Calculated properties

Tersoff (force field) run on ordered Si0.5Ge0.5 (No. 164), +1.5% biaxial strain parallel to (0001) finished: strain energy E_s = 5.833 meV atom⁻¹, average in-plane stress (σ_xx + σ_yy)/2 (tensile > 0) = 2.866 GPa
r2SCAN meta-GGA run on ordered Mg0.75Cd0.25S (No. 166), at the lattice parameters of Mg3ZnS4 (remark: without LO-TO splitting) finished: highest-frequency Γ mode without LO–TO splitting = 407 1/cm
HSE06+BSE run on AlLiRb2F6 (No. 164) finished: E_b (lowest direct exciton) = 1.677 eV, 589 nm refractive index with excitonic contributions included = 1.454
r2SCAN meta-GGA run on AlGa2P3 (No. 119), under 6 GPa pressure finished: average volume per atom = 19 Å³ per atom
LAK run on ordered Mg0.8Zn0.2Se (No. 166) (remark: doubtful: it includes the strain energy of another functional's geometry) finished: formation energy = -1.1 eV/atom
HSE06 hybrid DFT run on CaB2GeO6 (No. 148) finished: calculated direct band gap = 6.976 eV
optPBE-vdW run on NbAlCa2O6 (No. 87) (remark: without LO-TO splitting) finished: highest-frequency Γ mode without LO–TO splitting = 823 1/cm
OFR2 run on LaGa2 (P6/mmm) finished: DOS near E_F (about ±0.2 eV) = 0.490 states/eV per atom, mean magnitude of the group velocity on the Fermi surface = 4.881 10⁵ m/s
GW (G₀W₀@HSE06) run on NaKO (No. 129) finished: calculated direct band gap = 4.924 eV
PET-OMAD-S (machine-learned potential) run on Ta3Ga (Pm-3n) finished: lowest Γ-point phonon frequency excluding acoustic modes (imaginary reported as negative) = 79.38 1/cm
DFT (PBEsol) run on Mn2LaGe2N (No. 65), +1% biaxial strain parallel to (001) finished: a = 5.703 Å, lattice parameter b = 5.712 Å, c = 5.481 Å, D_calc = 7.590 g cm⁻³, mean distance to the closest neighbouring atom = 2.298 Å, minimum distance from La to its nearest neighbors = 2.740 Å
MACE-MPA-0 (machine-learned potential) run on AlInAg2S2Se2 (No. 1) finished: average volume per atom = 25 Å³ per atom
HSE06 hybrid DFT run on RbCsZn2As2 (P-3m1) finished: average volume per atom = 30 Å³ per atom
DFT-LDA run on Sn2SiS2Se4 (No. 156), under 3 GPa pressure finished: lowest Γ-point phonon frequency excluding acoustic modes (imaginary reported as negative) = 30.58 1/cm
HSE06+D3(BJ) run on Sc4Se3SCl4 (No. 42), +2% biaxial strain parallel to (001) finished: calculated direct band gap = 2.663 eV, strain energy E_s = 7.936 meV atom⁻¹, average in-plane stress (σ_xx + σ_yy)/2 (tensile > 0) = 2.638 GPa
vdW-DF3-opt2 run on Sc3Na2KSe6 (No. 8) (remark: doubtful) finished: CBM effective mass = 0.85 m0
HSE06 hybrid DFT run on NiB4 (R-3m), +2% biaxial strain in the (0001) plane, other dimensions held finished: lowest Γ-point phonon frequency excluding acoustic modes (imaginary reported as negative) = 268.6 1/cm
DFT (PBEsol) run on AuCuTi (No. 107) finished: magnetization M = 0.1 Bohr magnetons per atom
CHGNet 0.3.0+D3(BJ) (machine-learned potential) run on CuSeO3 (P-1) (remark: not the ground state) finished: lowest Γ-point phonon frequency excluding acoustic modes (imaginary reported as negative) = 79.29 1/cm
r2SCAN meta-GGA run on MgBaSe2 (No. 160) finished: calculated band-gap energy = 2.3 eV
vdW-DF3-opt1 run on Ba3V2O8 (R-3m), at 4 GPa finished: average volume per atom = 15 Å³ per atom; vs experiment: Ba3V2O8 (R-3m) at ambient pressure: volume 15.70 Å³/atom (diffraction)
r²SCAN+rVV10+SOC run on ordered Mo0.75W0.25N2 (No. 187) finished: calculated band-gap energy = 1.0 eV
GFN1-xTB (tight binding) run on AgPt7 (No. 225) finished: longitudinal sound velocity v_l (polycrystalline) = 3.259 km s⁻¹, aggregate shear-wave velocity V_S = 0.376 km s⁻¹, Debye characteristic temperature from elastic data = 49.56 K
PET-OMat-S (machine-learned potential) run on NiPdMg2 (No. 123) finished: average volume per atom = 15 Å³ per atom
rev-vdW-DF2 run on tetragonal SiS2 (No. 122) finished: average volume per atom = 22 Å³ per atom; vs experiment: volume 21.34 Å³/atom (diffraction)
DFT (PBEsol) run on Ir2Si (No. 225) finished: lowest Γ-point phonon frequency excluding acoustic modes (imaginary reported as negative) = 159.9 1/cm
HISS run on Ge2PtSe2S4 (No. 8) finished: calculated band-gap energy = 1.4 eV
DFT (PBEsol) run on Mo2TiTa (No. 65), at the lattice parameters of TaWMo2 finished: DOS near E_F (about ±0.2 eV) = 1.124 states/eV per atom, mean magnitude of the group velocity on the Fermi surface = 4.029 10⁵ m/s, Drude ħω_p (rms average over x, y and z) = 6.783 eV, bulk resistivity × MFP, directional mean = 6.054 10⁻¹⁶ Ω m²
DFT (PBEsol) run on AlWV (No. 63) (remark: without LO-TO splitting) finished: highest-frequency Γ mode without LO–TO splitting = 405 1/cm
r2SCAN meta-GGA run on InCuNi2 (No. 139) finished: DOS near E_F (about ±0.2 eV) = 0.351 states/eV per atom, mean magnitude of the group velocity on the Fermi surface = 6.892 10⁵ m/s, Drude ħω_p (rms average over x, y and z) = 6.081 eV, Drude plasma frequency for light polarized in the basal plane = 5.206 eV, c-axis Drude plasma frequency = 7.532 eV, bulk resistivity × MFP, directional mean = 10.01 10⁻¹⁶ Ω m²
RS-DDH run on Na2LiRhH6 (P-3m1), +1.6% biaxial strain in the (0001) plane, other dimensions held finished: calculated band-gap energy = 5.5 eV
SCAN run on Co3CaB2 (No. 191) finished: DOS near E_F (about ±0.2 eV) = 0.264 states/eV per atom